DFT results

orpiment (As₂S₃) | r2SCAN0 | characteristic Debye temperature Θ 175 K [observed: As2S3 (amorphous): Debye temperature 450 K (calorimetric, glass, from Cp-T curves up to Tg, ±50 K, heat capacity curves)]
Pb₂Pd (I4/mcm) | HSE06 | characteristic Debye temperature Θ 149 K [observed: Debye temperature 152 K (calorimetric, low-temperature specific heat)]